First-principles data

Calculations on K2TeOF4 (space group Cmcm) with PET-OMAD-S (machine-learned potential) yield a volume of 18.4 Å³/atom. Measurements on it find a volume of 17.95 Å³/atom (diffraction).
With DFT (PBE), we obtain for Fe2Si (space group P-3m1) a volume of 10.8 Å³/atom.